{"formula": "YI3", "case": "two-dimensional structure, in the BiI3 lattice", "xc": "HSE06", "calculated band-gap energy [eV]": 4.29}
{"formula": "chalcopyrite GaCuSe2", "case": "under uniaxial strain of +1% in the [110] direction", "xc": "HSEsol", "calculated band-gap energy [eV]": 1.24, "expt.": "unstrained GaCuSe2 (chalcopyrite, I-42d): band gap 1.7 eV (direct)"}
{"formula": "WS2", "sg": "P63/mmc", "case": "under biaxial strain of +2.4% in the (0001) plane", "xc": "HSE06", "calculated band-gap energy [eV]": 1.24, "expt.": "unstrained WS2 (P63/mmc): band gap 1.49 eV (scanning tunnelling spectroscopy)"}
{"formula": "ordered Si0.25Ge0.75", "sg": "P-6m2", "case": "under uniaxial strain of +2% in the [1-100] direction", "xc": "B3PW91", "calculated band-gap energy [eV]": 1.08}
{"formula": "Hg2CdMg2Se5", "sg": "I-4m2", "case": "in the Mg2CdHg2S5 lattice", "xc": "B3LYP", "calculated band-gap energy [eV]": 2.06}
{"formula": "Si2CGe", "sg": "P3m1", "case": "(0001)-plane biaxial strain: +1%, cell clamped out of plane", "xc": "GFN1-xTB (tight binding)", "calculated band-gap energy [eV]": 0.00}
{"formula": "BiInO3", "sg": "R32", "case": "+2.25% shear strain between [1-100] and [11-20]", "xc": "PBE0@PBE", "calculated band-gap energy [eV]": 3.51}
{"formula": "Ta3Cr2VC6", "sg": "P3", "xc": "PBE", "calculated band-gap energy [eV]": 0.00}
{"formula": "Al3YN4", "sg": "Cmmm", "case": "under biaxial strain of +3% in the (001) plane", "xc": "GW (G0W0@PBE)", "calculated band-gap energy [eV]": 2.70}
{"formula": "ZrTiO4", "sg": "I-4m2", "case": "+2.4% uniaxial strain along [110]", "xc": "HSEsol", "calculated band-gap energy [eV]": 3.65, "expt.": "unstrained ZrTiO4 (alloy, Pbcn): band gap 3.65 eV (diffuse reflectance at room temperature)"}
{"formula": "ordered Sc0.5In0.5N", "sg": "R3m", "xc": "HSEsol", "calculated band-gap energy [eV]": 2.09}
{"formula": "4H-SiC", "sg": "P63mc", "case": "under biaxial strain of -2.4% in the (0001) plane", "xc": "HSE06@PBE", "calculated band-gap energy [eV]": 2.97, "expt.": "unstrained SiC (4H, P63mc): band gap 3.26 eV (300 K)"}
{"formula": "GeSSe", "case": "two-dimensional structure", "xc": "HSE03", "calculated band-gap energy [eV]": 0.47}
{"formula": "LaScO3", "sg": "R-3c", "case": "at 2 GPa", "xc": "GW (G0W0@PBE)", "calculated band-gap energy [eV]": 6.15, "expt.": "LaScO3 (Pnma) at ambient pressure: band gap 6.0 eV (onset of optical conductivity)"}
{"formula": "ordered CdS0.25Se0.75", "sg": "Cm", "xc": "HSE06", "calculated band-gap energy [eV]": 1.74}
{"formula": "AgLa3SiS7", "sg": "P63", "case": "under uniaxial strain of -2.25% in the [0001] direction", "xc": "r2SCAN", "calculated band-gap energy [eV]": 2.24}
{"formula": "diaspore (HAlO2)", "sg": "Pnma", "xc": "LDA", "calculated band-gap energy [eV]": 5.42}
{"formula": "Td-WTe2", "case": "under uniaxial strain of +1% in the [010] direction", "xc": "vdW-DF-C09", "calculated band-gap energy [eV]": 0.00, "expt.": "WTe2 (1T' monolayer, Pmn21): band gap 0.06 eV (monolayer, film, doped, ARPES)"}
{"formula": "InGa5NAs5", "sg": "P3m1", "xc": "PBEsol", "calculated band-gap energy [eV]": 0.00}
{"formula": "ordered W0.5Mo0.5S2", "case": "two-dimensional structure", "xc": "PBEsol", "calculated band-gap energy [eV]": 1.82}
{"formula": "scheelite-type TcKO4", "sg": "I41/a", "xc": "HSE06", "calculated band-gap energy [eV]": 4.74}
{"formula": "PbSrAsBr", "sg": "Pmm2", "xc": "HSE06@PBE", "calculated band-gap energy [eV]": 0.77}
{"formula": "In4BrClI2", "sg": "Cm", "case": "at 1 GPa", "xc": "r2SCAN", "calculated band-gap energy [eV]": 1.28}
{"formula": "ordered MoSe0.25Te1.75", "sg": "P3m1", "xc": "HSE06@PBE", "calculated band-gap energy [eV]": 0.89}
{"formula": "Zr2W2C3", "sg": "R3m", "case": "-0.5% biaxial strain in the (0001) plane", "xc": "r2SCAN", "calculated band-gap energy [eV]": 0.00}
{"formula": "Al2PAs", "sg": "P-4m2", "xc": "LDA", "calculated band-gap energy [eV]": 1.10}
{"formula": "MnP-type PtGe", "sg": "Pnma", "case": "(001)-plane biaxial strain: +2.25%, cell clamped out of plane", "xc": "PBE", "calculated band-gap energy [eV]": 0.00, "expt.": "unstrained PtGe (B31, Pnma): band gap 0 eV (a metal, no gap)"}
{"formula": "InP", "case": "under uniaxial strain of +2% in the [111] direction, other dimensions fixed", "xc": "RPBE", "calculated band-gap energy [eV]": 0.30, "expt.": "unstrained InP (cubic (-43m), F-43m): band gap 1.35 eV"}
{"formula": "VWC", "sg": "Pmn21", "case": "-1.6% uniaxial strain along [100]", "xc": "PBE", "calculated band-gap energy [eV]": 0.00}
{"formula": "ordered Zr0.25Hf0.75Si", "sg": "Cmc21", "xc": "r2SCAN", "calculated band-gap energy [eV]": 0.00}
{"formula": "TiO2", "sg": "P42/mnm", "case": "in the SnO2 lattice", "xc": "PBEsol", "calculated band-gap energy [eV]": 1.56, "expt.": "unstrained TiO2 (rutile, P42/mnm): band gap 3.0 eV (direct)"}
{"formula": "TaW4N5", "sg": "R-3m", "case": "at 8 GPa", "xc": "PBE", "calculated band-gap energy [eV]": 0.00}